Task: estimate the PBE result for MoHfN2(11-20) [P-6m2, hexagonal] (slab thickness = 4.4 Å).
Answer: density of states within about 0.2 eV of the Fermi level 0.659 states/eV per atom

Task: estimate the PBE result for SnHfS4(110) [Imma, orthorhombic] (slab thickness = 5.1 Å) (remark: doubtful: it includes the strain energy of another functional's geometry).
Answer: surface energy 0.4 J/m²

Q: What does PBE give for AlInPSb(11-20) [P3m1, trigonal] (slab thickness = 6.4 Å)?
A: The electron affinity is 4.6 eV.

Q: What does PBE+D4 give for the (10-10) surface of wurtzite ZnO [P63mc] (11.2 Å film)?
A: The ionization energy is 5.8 eV.
Experimentally, it has an ionisation energy of 7.82 eV ((10-10) face).

Q: What does PBEsol give for PbSi3CGe3(010) [Cm, monoclinic] (slab thickness = 11.5 Å)?
A: The surface energy is 0.8 J/m².

Task: estimate the LDA result for InScO3 [R3c, rhombohedral].
Answer: volume 12 Å³ per atom

Q: What does r2SCAN give for a two-dimensional structure of CrSBr (chromium sulfide bromide) [Pmmn, orthorhombic] (1L nanosheet)?
A: The electron affinity is 5.4 eV.

Task: estimate the r2SCAN result for V_Si^{0} (site 1 of 2) in CaSr3Si8 [R32, rhombohedral] (24-atom host supercell).
Answer: mean outward shift of the defect site's first shell of neighbours -0.044 Å and largest shift of a host atom 0.568 Å

Task: estimate the optB86b-vdW result for a sheet of InGaSeTe [Cm] (3 layers) (remark: doubtful).
Answer: ionization energy 5.1 eV

Q: What does PBEsol give for the (100) surface of LaCo2Ge2 [I4/mmm] (4.0 Å film)?
A: The work function is 4.0 eV.

Q: What does PBE give for Fe2CoNi2 [Imm2]?
A: The formation energy is 0.0 eV per atom.

Q: What does MACE-MPA-0+D3(BJ) (machine-learned potential) give for a two-dimensional structure of Sb2Te3 (antimony telluride) [R-3m, rhombohedral] (1L nanosheet)?
A: The cleavage energy is 0.5 J/m².

Q: What does HSE06@PBE give for CdCl2 (cadmium chloride) [R-3m, rhombohedral]?
A: The calculated band gap is 4.7 eV.
Experimentally, it has a band gap of 6.4 eV (single crystal, near-normal-incidence reflectance).

Q: What does PBEsol give for MoWSi4(110) [Imma, orthorhombic] (slab thickness = 5.9 Å)?
A: The surface energy is 2.8 J/m².

Task: estimate the PW91 result for V_As^{0} (site 2 of 2) in Ga3PAs2 [P3m1, trigonal] (24-atom host supercell) (remark: doubtful: the moment doesn't fit the electron count, so bands are partly filled on this k-mesh).
Answer: net spin moment of the cell 0.550 μB and largest spin moment on one atom 0.101 μB

Q: What does LDA give for ZrSc [P3m1, trigonal]?
A: The density of states within about 0.4 eV of the Fermi level is 1.422 states/eV per atom.

Q: What does PBE+D3 give for B2 AuMg(110) (slab thickness = 11.5 Å)?
A: The calculated band gap is 0.0 eV.

Task: estimate the PBEsol result for a (100) slab of Sc2O3 (scandium oxide) [C2/m, monoclinic] (slab thickness = 11.3 Å).
Answer: surface energy 1.0 J/m²

Task: estimate the r2SCAN result for Pt2SSe2Te(010) [Cm, monoclinic] (slab thickness = 5.7 Å).
Answer: density of states within about 0.2 eV of the Fermi level 0.401 states/eV per atom

Q: What does PBE give for Mg2AlTaO6 [Fm-3m]?
A: The highest zone-centre vibration of the computed cell is 941.8 cm⁻¹.

Q: What does PBEsol give for a film, in (0001) orientation, of Ni2Co (around 12 Å thick, {111} surface in the parent cubic setting, substitutional Pt on the outermost Ni sites)?
A: The mean distance to the nearest neighbour is 2.432 Å, the height between the outermost atoms is 10.44 Å and the distance from a replaced site to the nearest atom of the rest of the film is 2.648 Å.

Q: What does r2SCAN give for Al4Cu(001) [C2/m, monoclinic] (slab thickness = 17.8 Å)?
A: The calculated band gap is 0.0 eV.

Q: What does rev-vdW-DF2 give for As_N (site 4 of 6) in AlGaN2 [Cm, monoclinic] (1 out of 18) (remark: doubtful: it includes the strain energy of another functional's geometry)?
A: The substitution energy is 4.4 eV.

Q: What does HSE06@PBE give for a two-dimensional structure of 3R-gallium selenide (3-layer) (remark: doubtful)?
A: The electron affinity is 3.8 eV.
Measurements on GaSe (phase not stated) find an electron affinity of 3.35 eV.